DFT results

Calculations on Rb3K3Hg3TeSe2 in Imm2 with PBEsol+D3 (remark: doubtful: it includes the strain energy of another functional's geometry) yield a heat of formation of -0.73 eV/atom.
In experiments on unstrained BeS (F-43m), the band gap is 5.5 eV. With HSE06, we obtain for wurtzite BeS ((112̄0) in-plane biaxial strain of +1.5%) a theoretical bandgap energy of 4.62 eV.
With r²SCAN, we obtain for TiAuAl intermetallic in Immm, No. 71 a heat of formation of -0.51 eV/atom.
With BLYP, we obtain for In2AgSn2 in P3m1 a volume of 30.8 Å^3/atom.
Calculations on CoNi₂Pt₃Cu₆ intermetallic in C2/m, No. 12 with SevenNet-0 (machine-learned potential) yield a bulk elastic modulus of 193 GPa.
With HSE06, we obtain for GaAlNP in P3m1, No. 156 (+3% strain applied along the [0001] axis) a strain energy of 10.88 meV per atom and a σ (uniaxial, tension positive) of 7.592 GPa.
With PBEsol, we obtain for Al5Sb3Te3 in Pmm2 a heat of formation of -0.23 eV/atom.
Calculations on CuHg2InS4 in Cm with HSE06 yield a theoretical minimum direct energy gap of 0.744 eV.
Calculations on CdHg₃O₄ (cadmium mercury oxide) in Pm3̄m, No. 221 with HSE06 yield a near-Fermi-level density of states (DOS, window half-width ≈ 0.4 eV) of 0.216 states/eV per atom and a Γ-point frequency of the computational cell's topmost phonon branch of 342.7 1/cm.
With r²SCAN, we obtain for K₂SrCdBiSb in I2₁2₁2₁, No. 24 a softest optical mode frequency at q = 0 (negative if unstable) of 44.62 1/cm.
With HSE06, we obtain for Cd₆SeS₃Te₂ in C2, No. 5 ([100]–[010] shear strain: +3.6%) a softest optical mode frequency at q = 0 (negative if unstable) of 39.90 1/cm.
Calculations on MnFeGa intermetallic in I4mm, No. 107 with PET-OMat-S (machine-learned potential) yield a volume of 12.5 Å^3/atom.
Calculations on BaYSe₂F in P4/mmm, No. 123 ((001) in-plane biaxial strain of -1%) with HSE06 yield a theoretical minimum direct energy gap of 2.748 eV.
Calculations on Sc5AgSe8 in F-43m with HSE06 yield a theoretical bandgap energy of 2.14 eV.
Experiment gives ZnO (P63mc) a band gap of 3.4 eV. Calculations on ZnO (zinc oxide) with DD-r2SCANH yield a theoretical minimum direct energy gap of 2.795 eV.
With optPBE-vdW, we obtain for Sr2CN2F2 in P-3m1 (-0.5% uniaxial strain along [1-100]) a softest optical mode frequency at q = 0 (negative if unstable) of 67.30 1/cm.